Q: What does DFT (r2SCAN) give for tetragonal ScPd4Cd3 [I4/mmm, no. 139]?
A: The shear modulus of elasticity is 51 GPa and the Young modulus is 135 GPa.

Q: What does HSE06, of the electrons alone, at long wavelengths give for layered hexagonal MgMoN2?
A: The index of refraction (n) is 3.264 and the n_max − n_min is 1.169.

Q: What does DFT (r2SCAN) give for AgO [P21/c]?
A: The bulk modulus B is 76 GPa.

Task: estimate the DFT (r2SCAN) result for the (012) surface of V2As4O15 [P21] (remark: perhaps lowered by a distortion).
Answer: surface energy per unit area 0.50 J/m²

Task: estimate the DFT (r2SCAN) result for monoclinic CaSi7N10 [Pc, no. 7].
Answer: mass density 2.94 g cm⁻³, energy relative to the most stable decomposition products 54 meV/atom and cohesion energy 5.87 eV per atom

Q: What does r2SCAN+rVV10 give for monoclinic Al2Te3 [Cc, no. 9]?
A: The mass density is 4.56 g cm⁻³, the energy relative to the most stable decomposition products is -18 meV/atom and the cohesion energy is 3.51 eV per atom.
Experiment gives Al2Te3 (hexagonal) a density of 4.5 g/cm³ (298 K). Experiment gives Al2Te3 (phase not stated) a cohesive energy of 3.36 eV per atom (heats of formation).

Task: estimate the DFT (PBEsol) result for layered perovskite Ca3Ti2O7.
Answer: shear modulus of elasticity 75 GPa and Young modulus 194 GPa

Q: What does r2SCAN+rVV10 give for trigonal ZnMnS2 [P3m1, no. 156]?
A: The shear modulus of elasticity is 24 GPa and the Young modulus is 65 GPa.

Task: estimate the r2SCAN+rVV10 result for tetragonal La2O2Te [I4/mmm, no. 139].
Answer: mass density 6.57 g cm⁻³, energy relative to the most stable decomposition products -220 meV/atom and cohesion energy 6.67 eV per atom

Q: What does DFT (r2SCAN) give for Na5GdMo4O16 [I41/a]?
A: The E_f is -2.41 eV per atom.

Task: estimate the hybrid DFT (HSE06) result for monoclinic Ca3V2O8 [C2/m, no. 12].
Answer: computed Eg 5.16 eV
Experiment gives Ca3V2O8 (R3c) an optical gap of 3.5 eV (fundamental absorption boundary, optical absorption).

Task: estimate the r2SCAN+rVV10 result for orthorhombic perovskite TbCoO3.
Answer: volume per atom 10.2 Å³/atom
In experiments on it, the volume is 10.42 Å³/atom (diffraction).